First-principles data

Experiment gives unstrained BaTiO3 (P4mm) a volume of 12.86 Å³/atom (diffraction). At the DFT-PBE level, tetragonal perovskite BaTiO3 (-0.75% isotropic strain within the (100) plane) shows a volume of 13 Å3/atom. At the DFT-PBE level, Ga2PCl (Pmn21) (remark: doubtful: the gap is so narrow that the bands may be inverted) shows a harmonic average of the effective mass of holes over crystal directions of 0.600 m_0.